Calculated properties

compound	space group	case	experimental value	functional	result
Bi₃Sb₂Cl₁₅	Cc	-	-	r2SCAN+rVV10	shear modulus G 10 GPa; elastic modulus (E) 24 GPa
YTh2GeSi4	Amm2	-	-	HSE	volume per atom 21 A^3/atom
Ti3Mo2Ru2	R-3m	(01-15) surface	-	r²SCAN	work function φ 3.8 eV
OsSiTe	Pmn2₁	-	-	r2SCAN+rVV10	shear modulus G 110 GPa; elastic modulus (E) 267 GPa
Ga₅Co₂La	P4/mmm	-	-	r²SCAN	enthalpy of formation -0.3 eV atom⁻¹
HgAg₂SI₂	Cmc2₁	(110) facet	-	r2SCAN+rVV10	surface formation energy 0.2 J/m^2
Hf₄MnN₅	I4/m	-	-	r²SCAN	bulk modulus K 260 GPa
Be₁₅Mg₁₅Tl₂S₃₂	P2	spin-unpolarized	-	r2SCANh	volumetric mass density 2.68 g/cm³
MnNiO₃	C2/m	-	MnNiO3 (R-3): saturation moment per atom = 0.152 μB (0 K)	r2SCAN+U	magnetization M 0.6 Bohr magnetons per atom
Sc₂HfC₂Bi₂	R-3m	-	-	r2SCAN+rVV10	shear modulus G 35 GPa; elastic modulus (E) 90 GPa
V3MoN5	P63mc	-	-	r²SCAN	shear modulus G 253 GPa; elastic modulus (E) 612 GPa
Ni₄CaO₈	P6₃/mmc	-	-	a learned potential, on slabs that it relaxed and DFT didn't	weighted surface energy ⟨γ⟩ from the Wulff construction (slabs optimised with an ML potential, not with DFT) 1.23 J/m^2; surface area share of the dominant form in the equilibrium morphology (slabs relaxed by ML potential, not DFT) 33 %; flatness of the equilibrium crystal shape from slabs relaxed with a machine-learning potential rather than DFT 1.14; elongation of the Wulff polyhedron based on surface slabs relaxed by a machine-learned force field instead of DFT 1; Wulff shape sphericity (MLIP-relaxed slabs, no DFT relaxation) 0.95
In₂BiO₂F₅	Pnma	-	-	G0W0@r2SCAN (with r2SCAN's spin-orbit coupling added)	calculated min. direct gap (G0W0, incl. SOC) 3.98 eV; calculated direct QP gap minus fundamental QP gap (G_0W_0, SOC included) 0.00 eV
Ta3Mo2Sb2	I4/mmm	-	-	r²SCAN	magnetization M 0.0 Bohr magnetons per atom
SnZnAsP	I2₁2₁2₁	-	-	r2SCAN+rVV10	enthalpy of formation -0.3 eV atom⁻¹
zincblende FeC	-	-	-	r2SCAN+rVV10	volume per atom 9 A^3/atom
wolframite-type WMgO₄	P2/c	-	-	r2SCANh	magnetization M 0.0 Bohr magnetons per atom
D022 Al₃Ta	I4/mmm	-	formation enthalpy = -26.1 kcal/mol, or -0.283 eV/atom (298 K)	r²SCAN	enthalpy of formation -0.4 eV atom⁻¹
Ta₃N₂	R-3c	isolated Cu solute atom	-	r²SCAN	dilute heat of solution of Cu 1.71 eV; solution enthalpy ΔH_sol of Cu at the solid solubility limit 1.71 eV; lattice volume change per dissolved copper atom -1.1 Å3; change in heat of solution ΔH_sol on going from the elemental reference to saturation 0.00 eV
Sc₃C₂	C2/m	-	-	r²SCAN	bulk modulus K 98 GPa
AuBe5-type Ni₅Hf	-	-	-	r²SCAN	RMS Fermi velocity v_F,rms 2.22 10⁵ m/s; plasma frequency along the a axis 2.84 eV; b-axis plasma energy ħω_p 2.84 eV; ħω_p,c 2.84 eV
MoHgO₄	C2/c	-	-	r²SCAN	r2SCAN electronic dielectric constant 4.95
Sr₃GdB₃O₉	R-3	-	-	HSE	enthalpy of formation -3.0 eV atom⁻¹
BiAlTa₆	P4/mmm	-	-	GGA-PBEsol	volume per atom 19 A^3/atom
Hf3N2	R3m	-	-	r²SCAN	shear modulus G 103 GPa; elastic modulus (E) 265 GPa
Rb2Mg7Te8	P-4m2	-	-	r2SCAN+rVV10	shear modulus G 13 GPa; elastic modulus (E) 33 GPa
NbBaO₃	P23	-	NbBaO3 (Pm-3m): volume = 13.18 Å³/atom (diffraction)	r²SCAN	volume per atom 15 A^3/atom
W₄La₁₂O₂₅Cl₁₀	P1	-	-	r2SCAN+rVV10	shear modulus G 51 GPa; elastic modulus (E) 128 GPa
YCaSrKTe₄	P2/m	neutral tellurium vacancy, under tellurium-rich conditions	-	r2SCAN+rVV10	formation energy 4.6 eV
HfNi₁₅Y₁₆O₅₆	R-3m	-	-	r2SCAN+U	volumetric mass density 5.86 g/cm³; decomposition energy (negative if stable) 68 meV per atom
SbAsTe₃	R3m	-	-	rev-vdW-DF2	volume per atom 30 A^3/atom
InBiF₈	Cmmm	-	-	HSE06+D3	magnetization M 0.0 Bohr magnetons per atom